{"compound": "RbTlLiMnH₆", "space_group": "P3m1", "method": "DFT-LDA", "density of states within about 0.4 eV of the Fermi energy [states/eV per atom]": 0.320, "spin polarization near E_F [%]": -97.30, "maximum local spin moment [Bohr magnetons]": 2.039}
{"compound": "Y2PdGe2", "space_group": "P4/mbm", "system": "neutral Pd-on-Y antisite, 30-atom cell", "method": "DFT (r2SCAN)", "average outward displacement of the defect's nearest neighbors [Å]": -0.025, "maximum displacement of a host atom from its unrelaxed position [Å]": 0.126}
{"compound": "TaTiWMo₅", "space_group": "P4₂/mmc", "method": "hybrid DFT (HSE06)", "remark": "doubtful: it includes the strain energy of another functional's geometry", "excess enthalpy over a mechanical mixture of P42/mmc TaW₂Mo₅ and P42/mmc TaTi₂Mo₅ [meV per atom]": -40.77}
{"compound": "CeCoGe(100)", "space_group": "P4/nmm", "system": "6.1 Å thin film", "method": "DFT (PBEsol)", "density of states within about 0.2 eV of the Fermi energy [states/eV per atom]": 2.675, "spin polarization near E_F [%]": 69.49, "maximum local spin moment [Bohr magnetons]": 0.656}
{"compound": "HgGeSe(110)", "space_group": "Pmn2₁", "system": "16.6 Å thin film", "method": "DFT (PBEsol)", "VBM depth below vacuum [eV]": 4.59}
{"compound": "L12 Fe₃Ga", "method": "LDA (VWN)", "density of states within about 0.4 eV of the Fermi energy [states/eV per atom]": 0.771, "spin polarization near E_F [%]": -20.22, "maximum local spin moment [Bohr magnetons]": 2.311, "expt.": "Fe3Ga (Fm-3m): ordered moment 2.5 μB (for Fe)"}
{"compound": "Mn", "space_group": "Pm-3n", "system": "(110) surface, 8.5 Å film", "method": "DFT (PBEsol)", "remark": "doubtful", "magnetic moment [μ_B/atom]": 0.15}
{"compound": "Ca₂YAg(110)", "space_group": "P4mm", "system": "5.2 Å thin film", "method": "optB88-vdW", "work function [eV]": 2.86}
{"compound": "SrScAs", "space_group": "P4/nmm", "method": "hybrid DFT (HSE06)", "density of states within about 0.4 eV of the Fermi energy [states/eV per atom]": 0.575}
{"compound": "In₄Ga₂P₅As", "space_group": "Pm", "system": "neutral vacancy on the indium sublattice (VIn) (site 1 of 4), 24-atom simulation cell, with respect to the elemental phases", "method": "DFT-LDA", "remark": "doubtful: it includes the strain energy of another functional's geometry", "E_f [eV]": 3.92}
{"compound": "AuCu₇", "space_group": "Fm-3m", "system": "neutral vacancy on the gold sublattice (VAu), supercell size: 32 atoms, chemical potential limit: Cu-rich", "method": "r²SCAN+SOC", "E_f [eV]": 1.41}
{"compound": "Nb₅Ru₆Pd(001)", "space_group": "Immm", "system": "19.1 Å thin film", "method": "vdW-DF2", "density of states within about 0.2 eV of the Fermi energy [states/eV per atom]": 0.748}
{"compound": "KZnSb(11-20)", "space_group": "P6₃/mmc", "system": "9.0 Å thin film", "method": "hybrid DFT (HSE06)", "theoretical band gap E_g [eV]": 1.77}
{"compound": "stannite-type Cu₂ZnGeTe₄", "system": "niobium-on-germanium substitution (NbGe), 1 out of 5", "method": "DFT (PBEsol)", "remark": "doubtful", "total magnetization of the cell [Bohr magnetons]": 0.287, "maximum local spin moment [Bohr magnetons]": 0.253}
{"compound": "MgNi2AsO6", "space_group": "R3", "system": "neutral Ni vacancy (site 2 of 2), 40-atom cell", "method": "hybrid DFT (HSE06)", "density of states within about 0.4 eV of the Fermi energy [states/eV per atom]": 0.000, "total magnetization of the cell [Bohr magnetons]": 8, "maximum local spin moment [Bohr magnetons]": 1.700}
{"compound": "BeAl₂SiN₄", "space_group": "I-42m", "system": "zinc-on-aluminum substitution (ZnAl), 1 out of 16", "method": "hybrid DFT (HSE06)", "remark": "doubtful: it includes the strain energy of another functional's geometry", "energy of substitution [eV]": 5.30}
{"compound": "Pb₃O₄", "space_group": "P4₂/mbc", "method": "MS1", "theoretical largest E_g near the Fermi energy [eV]": 1.308, "theoretical HOMO-LUMO gap [eV]": 1.308, "expt.": "band gap 2.25 eV (red lead)"}
{"compound": "Pd3Ni", "space_group": "I4/mmm", "system": "(100) surface, 3.8 Å film", "method": "DFT (PBEsol)", "density of states within about 0.2 eV of the Fermi energy [states/eV per atom]": 1.705, "spin polarization near E_F [%]": -61.33, "maximum local spin moment [Bohr magnetons]": 1.028}
{"compound": "TaSe2", "space_group": "P-6m2", "system": "sheet, 2 layers", "method": "DFT-LDA", "density of states within about 0.2 eV of the Fermi energy [states/eV per atom]": 0.830}
{"compound": "L12-ordered Fe₃Pd", "method": "hybrid DFT (HSE06)", "theoretical band gap E_g [eV]": 0.00}
{"compound": "chalcopyrite CdGeAs2", "space_group": "I-42d", "method": "LMBJ", "effective mass of electrons [m0]": 0.05, "expt.": "electron mass 0.035 m_e (chalcopyrite, 300 K)"}
{"compound": "Pt₃Pd₂Cu", "space_group": "P-3m1", "method": "EAM (force field)", "volume [Å³ per atom]": 14.2}
{"compound": "epsilon-In₂S₃", "system": "nickel-on-indium substitution (NiIn), 1 out of 12", "method": "DFT (PBEsol)", "remark": "doubtful", "theoretical largest E_g near the Fermi energy [eV]": 0.364, "expt.": "undoped In2S3 (β, I41/amd): band gap 2.0 eV (direct)"}
{"compound": "Y2ZnIn", "space_group": "Fm-3m", "system": "(110) surface, 7.7 Å film", "method": "MACE-MPA-0 (machine-learned potential)", "surface energy per unit area [J m⁻²]": 0.93}